{"formula": "BaV2O6", "sg": "C2/m, no. 12", "measured": "BaV2O6 (C222): bulk modulus 50 GPa (powder X-ray diffraction in a diamond anvil cell below 4 GPa)", "xc": "r2SCAN+rVV10", "incompressibility [GPa]": 79}
{"formula": "TlBiS2", "sg": "C2/c, no. 15", "measured": "TlBiS2 (R-3m): bulk modulus 37.6 GPa", "xc": "r2SCAN+rVV10", "incompressibility [GPa]": 27}
{"formula": "HfTaMo4", "sg": "F-43m", "xc": "PBE", "incompressibility [GPa]": 215}
{"formula": "LuRhO3 perovskite", "xc": "r2SCAN", "incompressibility [GPa]": 211}
{"formula": "rock-salt LaSe", "measured": "bulk modulus 74 GPa", "xc": "r2SCAN", "incompressibility [GPa]": 73}
{"formula": "RbNb3O2N4", "sg": "Immm", "xc": "r2SCAN+rVV10", "incompressibility [GPa]": 80}
{"formula": "BaPd4Ag", "sg": "Cmmm, no. 65", "xc": "r2SCAN", "incompressibility [GPa]": 98}
{"formula": "Sc3Ni3BeSi2", "sg": "P-62m", "xc": "r2SCAN", "incompressibility [GPa]": 132}
{"formula": "Heusler LuPt2In", "xc": "r2SCAN", "incompressibility [GPa]": 146}
{"formula": "LuCo2P2", "sg": "I4/mmm, no. 139", "xc": "r2SCAN", "incompressibility [GPa]": 170}
{"formula": "BaAgSn", "sg": "P63/mmc, no. 194", "xc": "r2SCAN", "incompressibility [GPa]": 38}
{"formula": "CsAgCu2Te2", "sg": "P-1, no. 2", "xc": "r2SCAN+rVV10", "incompressibility [GPa]": 30}
{"formula": "2H-LiTaS2", "xc": "r2SCAN", "incompressibility [GPa]": 89}
{"formula": "Gd2Be2O5", "sg": "C2/c, no. 15", "xc": "PBE", "incompressibility [GPa]": 144}
{"formula": "TiNbS2", "sg": "P21/m, no. 11", "xc": "r2SCAN", "incompressibility [GPa]": 142}
{"formula": "LaRe2Ni9", "sg": "R-3m, no. 166", "xc": "r2SCAN", "incompressibility [GPa]": 195}
{"formula": "LaEuON", "sg": "P4/mmm, no. 123", "xc": "r2SCAN", "incompressibility [GPa]": 118}
{"formula": "SrCd2As2", "sg": "P-3m1", "xc": "r2SCAN", "incompressibility [GPa]": 53}
{"formula": "Ir2Zn3Sn", "sg": "Cmcm, no. 63", "xc": "r2SCAN", "incompressibility [GPa]": 98}
{"formula": "MgBi", "sg": "R-3m, no. 166", "xc": "r2SCAN+rVV10", "incompressibility [GPa]": 41}
{"formula": "LaAgHgAs2", "sg": "P3m1, no. 156", "xc": "r2SCAN+rVV10", "incompressibility [GPa]": 73}
{"formula": "CaAu2ZnSi", "sg": "P4/nmm", "xc": "r2SCAN", "incompressibility [GPa]": 91}
{"formula": "TiV2Ge2", "sg": "P4/mbm, no. 127", "xc": "r2SCAN", "incompressibility [GPa]": 168}
{"formula": "Cu3Au2O6", "sg": "C2", "xc": "r2SCAN", "incompressibility [GPa]": 103}